DFT results

compound  space group  system  theory  formation energy [eV per atom]  observed
Os3W  P6_3/mmc  -  PBE  0.0  -
YbHO  F-43m  -  r2SCAN+rVV10  -2.3  -
Na6CdSe4  P63mc  -  HSEsol  -1.1  -
beta-MoO3  P21/c  no spin  r2SCAN+U  -1.9  MoO3 (Pnma): formation enthalpy = -1.931 eV/atom (298 K, Kubaschewski thermochemical tables)
Ni3SrGe2  P6_3/mmc  -  r²SCAN  -0.4  -
Sn2AgSe3  C2/m  -  PBE  -0.3  -
VCr3O8  Immm  -  r2SCAN+U  -2.2  -
Lu2SnTe4  C2/m  -  r2SCAN+rVV10  -1.2  -